Calculated properties

According to r²SCAN+rVV10, chrysene (C18H12) has a V/N of 9.2 A^3/atom. In the lab, C18H12 (C2/c) shows a volume of 9.49 Å³/atom (125 K, diffraction).

According to r²SCAN shifted to the HSE06 gap, Rh5FrS8 [C2/m] has a static index of refraction (electronic only) of 3.63, a high-frequency dielectric constant ε_∞ of 13.1, a refractive index at 589 nm of 4.96, a birefringence in the long-wavelength limit of 0.366, an optical birefringence at 589 nm of 1.812 and a lowest photon energy with direct absorption coefficient α_dir ≥ 1 μm⁻¹ of 1.71 eV.

At the r²SCAN+U level, VGa3Na3O8 [C2/m] shows a CBM effective mass of 6.10 m_e.

At the DFT (r2SCAN) level, Pd3HfMg [Cm] shows a Fermi-level DOS including spin-orbit effects of 0.50 per eV per atom.

According to DFT (r2SCAN), Pd14FeCr [P4/mmm] has an electronic DOS at the Fermi energy of 1.07 per eV per atom.

At the r²SCAN shifted to the HSE06 gap level, Li4Y3BiS8 [R-3m] shows a static index of refraction (electronic only) of 2.46, a high-frequency dielectric constant ε_∞ of 6.03, a refractive index at 589 nm of 2.60, a birefringence in the long-wavelength limit of 0.106, an optical birefringence at 589 nm of 0.132 and a V-number of 13.

According to r²SCAN shifted to the HSE06 gap, Ag2MgO4 [I41/a] has a calculated excess of the optical onset over the energy gap of 0.19 eV, a lowest photon energy with direct absorption coefficient α_dir ≥ 10 μm⁻¹ of 2.78 eV, a direct absorption coefficient at 589 nm of 0.00 per μm and an ideal solar cell efficiency for a 0.5 μm thick absorber with direct absorption only of 11.2 %.

According to r²SCAN+rVV10, Ba(SeH)I [C2/m] has an energy separation between the two highest valence bands of 0.15 eV.